Computed values

We ran HSE06 on a neutral C-on-Si antisite (site 2 of 2) in MoSi7C8 [I-4m2] (32-atom cell) and found that its density of states within about 0.4 eV of the Fermi energy is 0.015 states/eV per atom, its total magnetization of the cell is 4 μB and its maximum local spin moment is 1.170 μB.
When ordered Zr0.5Ti1.5VC3 [C2/m, No. 12] is calculated with HISS, the density of states within about 0.4 eV of the Fermi energy is 0.238 states/eV per atom.
We ran PBEsol on a neutral Ti-on-W antisite in TiNbWAl [F-43m] (32-atom cell) and found that its density of states within about 0.4 eV of the Fermi energy is 0.727 states/eV per atom.
When C3 Cu2 S3 [P-1, No. 2] is calculated with HSE06 (remark: doubtful: the average over energy may be far from the value at the Fermi level itself, and can even change the other way), the density of states within about 0.4 eV of the Fermi energy is 0.126 states/eV per atom.
When a substitutional Zn impurity at the Ge site (Zn_Ge) (9-fold site) in Ge4 La1 Ni6 [P-6m2, No. 187] (sublattice concentration 1/12) is calculated with r2SCAN+SOC, the density of states within about 0.4 eV of the Fermi energy is 0.567 states/eV per atom.
We ran PBEsol on neutral In on the La site (In_La) in In10 La2 Ni1 [I4/mmm, No. 139] (26-atom supercell) (remark: doubtful) and found that its density of states within about 0.4 eV of the Fermi energy is 0.399 states/eV per atom.
We ran PBEsol on a substitutional Ta impurity at the Nb site (Ta_Nb) in Ba4 Ca1 Nb3 O12 [Im-3m, No. 229] (sublattice concentration 1/6) and found that its density of states within about 0.4 eV of the Fermi energy is 0.251 states/eV per atom.
We ran PBEsol on Al10 Cu4 Ru1 [I4/mmm, No. 139] and found that its density of states within about 0.4 eV of the Fermi energy is 0.368 states/eV per atom.
We ran PBEsol on a neutral Cu interstitial (Cu_i) in As4 Ca1 Cu8 [I4/m, No. 87] (26-atom supercell) (remark: doubtful: it relaxed to a cell whose proportions differ from the given one's by over 8%) and found that its density of states within about 0.4 eV of the Fermi energy is 0.274 states/eV per atom.
When a substitutional Bi impurity at the Sb site (Bi_Sb) in Au1 Hf3 Sb2 Zr3 [P31m, No. 157] (sublattice concentration 1/6) is calculated with MS0, the density of states within about 0.4 eV of the Fermi energy is 0.624 states/eV per atom.
When neutral Ge on the Si site (Ge_Si) (site 3 of 5) in Ge4 Si5 Sn3 [Pm, No. 6] (24-atom supercell) is calculated with PBEsol, the density of states within about 0.4 eV of the Fermi energy is 0.070 states/eV per atom.
We ran r²SCAN on a neutral Ga vacancy (V_Ga) in Ga1 Ge1 Ru4 Zn2 [P4/mmm, No. 123] (32-atom supercell) and found that its density of states within about 0.4 eV of the Fermi energy is 1.068 states/eV per atom.
When a substitutional Ti impurity at the U site (Ti_U) in S1 Sb1 U1 [P4/nmm, No. 129] (sublattice concentration 1/8) is calculated with r²SCAN, the density of states within about 0.4 eV of the Fermi energy is 0.724 states/eV per atom, the spin polarization near the Fermi level is 63.57 %, the total magnetization of the cell is 19.98 μB and the maximum local spin moment is 2.563 μB.
We ran HSE12s on a substitutional Bi impurity at the Sn site (Bi_Sn) (site 4 of 6) in ordered Sn0.5Ge0.25Si0.25 [Pm, No. 6] (sublattice concentration 1/12) and found that its density of states within about 0.4 eV of the Fermi energy is 0.134 states/eV per atom.
When In substituting for Mg in MgLaSn [P63/mmc] (1 in 12) is calculated with mBEEF, the density of states within about 0.4 eV of the Fermi energy is 0.529 states/eV per atom.
We ran MN12-SX on Mo1 Ru2 [P3m1, No. 156] and found that its density of states within about 0.4 eV of the Fermi energy is 0.681 states/eV per atom.
We ran r²SCAN on Ba1 Se2 Te1 [P4mm, No. 99] and found that its density of states within about 0.4 eV of the Fermi energy is 0.206 states/eV per atom.
We ran optB88-vdW on a neutral S vacancy (site 1 of 3) in PdNb2S6 [C2/m] (27-atom cell) and found that its density of states within about 0.4 eV of the Fermi energy is 0.303 states/eV per atom.
We ran rVV10 on Ta2WSe2Te4 [P3m1] and found that its density of states within about 0.4 eV of the Fermi energy is 0.603 states/eV per atom.
We ran HSE06 on Au1 Cu4 Mg4 [I4/mmm, No. 139] and found that its density of states within about 0.4 eV of the Fermi energy is 0.259 states/eV per atom.
We ran PBEsol on a substitutional Hf impurity at the Ca site (Hf_Ca) in Au2 Ca1 Mg2 [I4/mmm, No. 139] (sublattice concentration 1/5) and found that its density of states within about 0.4 eV of the Fermi energy is 0.469 states/eV per atom.
We ran PBEsol on CoPd9Cu2 [P4/mmm] (remark: not the ground state) and found that its density of states within about 0.4 eV of the Fermi energy is 1.178 states/eV per atom, its spin polarization near the Fermi level is -27.19 % and its maximum local spin moment is 2.089 μB.
When a neutral Pt vacancy in FePt4Ni4 [I4/mmm] (27-atom cell) is calculated with r2SCAN+rVV10, the density of states within about 0.4 eV of the Fermi energy is 0.754 states/eV per atom, the spin polarization near the Fermi level is -50.19 %, the total magnetization of the cell is 23.25 μB and the maximum local spin moment is 3.394 μB.
When neutral Zr on the I site (Zr_I) in Br2 I1 Zr1 [Amm2, No. 38] (32-atom supercell) is calculated with rVV10, the density of states within about 0.4 eV of the Fermi energy is 0.650 states/eV per atom.
We ran HSE12s on Al2 Ti3 W1 [P4/mmm, No. 123] and found that its density of states within about 0.4 eV of the Fermi energy is 0.455 states/eV per atom.
When Se1 Zr1 [Cmcm, No. 63] is calculated with r²SCAN, the density of states within about 0.4 eV of the Fermi energy is 0.384 states/eV per atom, the shear modulus (VRH average) is 72.19 GPa, the aggregate Young's modulus Y (VRH) is 181.4 GPa, the ν_H is 0.256, the polycrystalline longitudinal sound velocity is 5.582 km s⁻¹ and the transverse sound velocity v_t of the polycrystalline aggregate is 3.195 km s⁻¹.
When a neutral Ru vacancy (V_Ru) in ThCr2Si2-type BaRu2As2 (25-atom supercell) is calculated with r²SCAN, the density of states within about 0.4 eV of the Fermi energy is 0.436 states/eV per atom.
When a substitutional Zn impurity at the Al site (Zn_Al) in B2 cobalt aluminide (sublattice concentration 1/16) is calculated with r2SCAN+SOC, the density of states within about 0.4 eV of the Fermi energy is 0.379 states/eV per atom.
As measured, TiCo2Al (Fm-3m) has an ordered moment of 0.35 μB (for Co). When L21 TiCo2Al is calculated with rev-vdW-DF2, the density of states within about 0.4 eV of the Fermi energy is 0.607 states/eV per atom, the spin polarization near the Fermi level is 36.32 % and the maximum local spin moment is 0.554 μB.
We ran rMS-RPBEl on Ge substituting for Ti in TiSi2 [P3212] (1 in 9) and found that its density of states within about 0.4 eV of the Fermi energy is 0.398 states/eV per atom.
When TiV2MoSi2 [Pm] is calculated with AM05, the density of states within about 0.4 eV of the Fermi energy is 0.747 states/eV per atom.
We ran r²SCAN on a neutral Sc vacancy (V_Sc) (site 3 of 3) in La1 Sc3 Zn4 [P4/mmm, No. 123] (32-atom supercell) and found that its density of states within about 0.4 eV of the Fermi energy is 0.878 states/eV per atom.